Computed values

Crystal  Space group  System  Theory  Volume in RPBE [Å³ per atom]  Formation energy in RPBE [eV per atom]  experiment
NiHg  Pm-3m  compare: mixture  RPBE  16.15  0.379  NiHg (P4/mmm): volume 13.98 Å³/atom (diffraction)